We ran HSE06 on neutral antisite Te on the S sublattice (Te_{S}) in Ca3STe2 (P63/mmc) (36 atoms per supercell) and found that its computed largest gap near E_F is 2.350 eV and its computed occupied-unoccupied gap is 2.350 eV.
We ran vdW-DF-cx on Ge on the O site (Ge_{O}) (site 2 of 2) in paramelaconite (Cu4O3) (x_Ge = 8.33%) and found that its DOS near E_F (about ±0.4 eV) is 0.469 states/eV per atom, its net μ_spin per cell is 0.001 μB and its maximum local spin moment is 0.000 μB.
When FeNi4Pt4 (I4/mmm) is calculated with EAM (force field), the elastic-constant Debye temperature T_D is 268.9 K.
When a neutral Cu interstitial (Cu_{i}) in RbGaF3 (P1) (30 atoms per supercell) is calculated with r2SCAN, the net μ_spin per cell is 1 μB and the maximum local spin moment is 0.164 μB.
We ran r2SCAN+D3(BJ) on a (010)-oriented NaC surface (Immm) (film 10.8 angstroms in thickness) and found that its surface energy σ is 0.67 J m-2.
When the (010) surface of Na2HOBr (P21/m) (5.6 Å film) is calculated with r2SCAN, the computed direct band gap is 3.628 eV.
We ran LDA on a (110)-oriented MoNi2Zn surface (P4/mmm) (film 7.4 angstroms in thickness) (remark: doubtful: it includes the strain energy of another functional's geometry) and found that its surface energy σ is 2.61 J m-2.
When Mn substituting for Fe in Fe2AlSi (P4/mmm) (1 in 16) is calculated with PBEsol, the substitution energy E_sub is 0.29 eV.
When Ag substituting for Bi (site 2 of 3) in nevskite (BiSe) (P-3m1) (1 in 18) is calculated with rVV10 (remark: doubtful), the substitution energy E_sub is 0.90 eV.
We ran PBEsol on Al5As3Sb2 (Imm2) (remark: doubtful) and found that its static k value is 12.6.
When a (100)-oriented Eu2CN2Cl2 surface (C2/m) (film 4.7 angstroms in thickness) is calculated with r2SCAN, the IP is 2.63 eV.
When CsBH4 (F-43m) is calculated with PET-MAD-S 1.6 (machine-learned potential), the V/N is 16.5 Å3/atom.
We ran SevenNet-0 (machine-learned potential) on pyrite-type SnO2 and found that its V/N is 11.6 Å3/atom. Experiment gives SnO2 (P42/mnm) a volume of 11.92 Å³/atom (diffraction).
When a (010)-oriented MgPb2SnSe4 surface (C2/m) (film 8.3 angstroms in thickness) is calculated with r2SCAN, the IP is 4.79 eV.
When Cu on the Mn site (Cu_{Mn}) in a sheet of HMnCl3 (1 in every 6 substituted) is calculated with r2SCAN (remark: not the ground state; doubtful), the E_vac − E_CBM is 6.23 eV.
We ran v2-sregTM on a (11-20)-oriented Ba2Pd6SiAs surface (R-3m) (film 10.0 angstroms in thickness) and found that its work function φ is 3.84 eV.